First-principles data

## In3NbTi4 [P4/mmm]
r²SCAN results
V/N: 18.4 Å^3/atom

## Ru3Ni3Ta2 [Pmmm]
r²SCAN results
V/N: 13.3 Å^3/atom

## Cu2BeSnTe4 [I-42m]
r²SCAN results
V/N: 27.0 Å^3/atom

## Bi4As3Se [Pm]
r²SCAN+rVV10 results
V/N: 27.7 Å^3/atom

## In2BaP2 [P63/mmc]
r²SCAN+rVV10 results
V/N: 27.7 Å^3/atom
experiment: In2BaP2 (P21/m): volume 26.92 Å³/atom (90 K, diffraction)

## Li2Mn2Si2O7 [Ama2]
r²SCAN+U+rVV10 results
V/N: 10.8 Å^3/atom

## ZnBa2TeO6 [R-3m]
HSEsol results
V/N: 13.7 Å^3/atom

## AlGa3U2 [P63/mmc]
r²SCAN results
V/N: 19.1 Å^3/atom